At the PBE level, Mo2Nb2W3 [C2/m] (remark: doubtful: it includes the strain energy of another functional's geometry) shows an enthalpy of formation of -0.04 eV atom⁻¹. According to LDA, Ge2Si [P3m1] (remark: doubtful: it includes the strain energy of another functional's geometry) has an enthalpy of formation of 0.02 eV atom⁻¹. At the PET-OMat-S (machine-learned potential) level, AuCoSi2 [Pmn21] shows an enthalpy of formation of -0.11 eV atom⁻¹. At the r2SCAN level, Si4TiZr [P2/c] shows an enthalpy of formation of -0.49 eV atom⁻¹. At the r2SCAN level, Ga4N3P [P-43m] shows an enthalpy of formation of -0.39 eV atom⁻¹. At the PBEsol level, willemite-II N4Si3 (remark: doubtful: it includes the strain energy of another functional's geometry) shows an enthalpy of formation of -1.09 eV atom⁻¹. In experiments on N4Si3 (P63), the formation enthalpy is -828 kJ/mol (powder, 298.15 K, fluorine combustion calorimetry). At the rev-vdW-DF2 level, BiGe2Sb3Te8 [Cm] shows an enthalpy of formation of -0.13 eV atom⁻¹. At the PBE+D3(BJ) level, InKTe2 [I4/mcm] shows an enthalpy of formation of -0.73 eV atom⁻¹. At the SevenNet-0 (machine-learned potential) level, Cd3Cu3P4 [P-43m] shows an enthalpy of formation of 0.05 eV atom⁻¹. At the PBE+D3(BJ) level, Mo2S3Se [C2/m] shows an enthalpy of formation of -0.93 eV atom⁻¹. According to LDA, GeO3Pb [Cm] has an enthalpy of formation of -1.54 eV atom⁻¹. According to PET-OMat-S+D3(BJ) (machine-learned potential), a sheet of HfZrS4 [P21/m] (1 layer) has an enthalpy of formation of -1.59 eV atom⁻¹. At the PBE level, CuInSSe [Cc] shows an enthalpy of formation of -0.46 eV atom⁻¹. At the rVV10 level, PdPtSe4O10 [P-1] shows an enthalpy of formation of -0.71 eV atom⁻¹. At the PBE level, Ge5Mn6SnY [P-6m2] shows an enthalpy of formation of -0.29 eV atom⁻¹. At the LDA level, Mo2NbS3Se5W [Pm] shows an enthalpy of formation of -0.88 eV atom⁻¹. At the LDA level, Co2NiSi3Ti3 [Amm2] shows an enthalpy of formation of -0.89 eV atom⁻¹. According to PBE, Ge5MoSiW2 [C2] has an enthalpy of formation of 0.08 eV atom⁻¹. According to PBE, CdSSe2Zn2 [Cm] has an enthalpy of formation of -0.70 eV atom⁻¹. At the WC level, CdMg2O8Zn5 [Pm] shows an enthalpy of formation of -1.76 eV atom⁻¹. At the PBE level, B6Fe3Ni20 [Fm-3m] shows an enthalpy of formation of -0.23 eV atom⁻¹. According to LDA, a free-standing 2D crystal of S5Sb4Te has an enthalpy of formation of -0.20 eV atom⁻¹. At the r2SCAN level, O8Ti2VZr [C222] (remark: doubtful: it includes the strain energy of another functional's geometry) shows an enthalpy of formation of -3.19 eV atom⁻¹. At the PBEsol level, ScInAl2O6 [R3] shows an enthalpy of formation of -2.92 eV atom⁻¹. At the PET-MAD-S 1.6 (machine-learned potential) level, HfS3TeZr [Cm] (remark: doubtful: it includes the strain energy of another functional's geometry) shows an enthalpy of formation of -1.62 eV atom⁻¹. At the LDA level, Ba2BiPbO6 [C2/m] shows an enthalpy of formation of -2.09 eV atom⁻¹. According to PBEsol, ScCoTe [F-43m] has an enthalpy of formation of -0.87 eV atom⁻¹. According to r2SCAN+D3(BJ), Al2Ga3In5Sb10 [Pm] (remark: doubtful: it includes the strain energy of another functional's geometry) has an enthalpy of formation of -0.19 eV atom⁻¹. According to SevenNet-l3i5 (machine-learned potential), a free-standing 2D crystal of MoTe4W has an enthalpy of formation of -0.21 eV atom⁻¹. According to RPBE, Hf2TiVSi8 [Cm] (remark: doubtful: it includes the strain energy of another functional's geometry) has an enthalpy of formation of -0.40 eV atom⁻¹. At the SevenNet-l3i5 (machine-learned potential) level, AlMgO4Sc [Imma] shows an enthalpy of formation of -3.08 eV atom⁻¹. According to LDA, monoclinic BaBiO3 [C2/m] has an enthalpy of formation of -2.13 eV atom⁻¹.